At the vdW-DF-C09 level, a (0001) slab of hexagonal Lu2O3 (t_film = 11.4 Å) shows an electron affinity (EA) of 2.91 eV. Measurements on Lu2O3 (Ia-3) find an electron affinity of 2 eV.
At the vdW-DF-C09 level, a 2D sheet of rhombohedral GeSe (number of layers: 3) (remark: doubtful) shows an electron affinity (EA) of 5.14 eV. Measurements on GeSe (Pnma) find an electron affinity of 4.27 eV (ionisation energy less the band gap).
At the WC level, the (111) surface of diamond-cubic Ge (space group Fd-3m) (16.4 Å film, hydrogen-capped) shows an electron affinity (EA) of 4.07 eV.
At the RPBE+D3 level, a 2D sheet of Sn3SSe5 (space group R3) (number of layers: 2) (remark: doubtful) shows an electron affinity (EA) of 5.40 eV.
At the r2SCAN+D4 level, a 2D sheet of BiSbTe3 (space group Cm) (number of layers: 2) shows an electron affinity (EA) of 4.29 eV.
At the HSEsol level, the (100) surface of stishovite (SiO2) (space group P42/mnm) (10.5 Å film) shows an electron affinity (EA) of 3.56 eV. In the lab, SiO2 (amorphous) shows an electron affinity of 0.9 eV (300 K, approximate).
At the DFT-PBEsol level, a (100) slab of In2GaN3 (space group Cmc21) (t_film = 5.2 Å) shows an electron affinity (EA) of 4.77 eV.
At the DFT-PBE level, a (010) slab of ordered GeS0.2Te0.8 (space group Cm) (t_film = 8.1 Å) shows an electron affinity (EA) of 4.00 eV.